Simulation summary

| Formula | Space group | System | Theory | Remark | Result | expt. |
|---|---|---|---|---|---|---|
| Mg5PdSn | P4/mmm | - | DFT-PBEsol | - | mean density of states in a window of roughly ±0.2 eV centred on E_F 0.278 states/eV per atom; shear modulus (VRH average) 32.26 GPa; Hill Young's modulus E_H 80.69 GPa; elastic stiffness constant C11 104.2 GPa; elastic stiffness constant C12 16.79 GPa; elastic stiffness constant C13 40.75 GPa | - |
| TlGaAl3As5 | Imm2 | - | DFT-r2SCAN | - | average volume per atom 24.2 Å³ per atom | - |
| CaCu2SiS4 | I-42m | +1.6% uniaxial deformation along [100] | DFT-HSE06 | - | average volume per atom 20.0 Å³ per atom | - |
| InGa3P2Sb2 | Pm | -4.5% uniaxial strain along [100] | HSEsol | - | mean density of states in a window of roughly ±0.2 eV centred on E_F 0.021 states/eV per atom; strain energy 21.91 meV atom⁻¹; tension-positive uniaxial stress -6.202 GPa | - |
| Li4HF3 | Pm-3m | +0.75% shear, axes [110] and [001] | DFT-PBEsol | without LO-TO splitting | highest Γ-point phonon frequency 945 cm⁻¹ | - |
| Y2RuAl | P4/mmm | - | PBEsol+DMFT | - | long-time d-shell moment in the paramagnet (maximum over sites) 0.068 Bohr magnetons; max. d-shell μ_inst 1.462 Bohr magnetons; quasiparticle mass enhancement 1/Z 1.042 | - |
| strontium monosilicide (SrSi) | Pnma | - | r2SCAN+rVV10 | - | E_f -0.56 eV per atom | SrSi (Cmcm): formation enthalpy = -103.4 kJ/mol (powder, 298 K, Knudsen effusion mass spectrometry and weight loss) |
| Ag2HgGeS3Te | Cm | +3% biaxial strain in the (001) plane | DFT-r2SCAN | - | longest Hg bond length in the first coordination shell 2.777 angstrom; ε_⊥ (normal to the (001) plane) -3.995 % | - |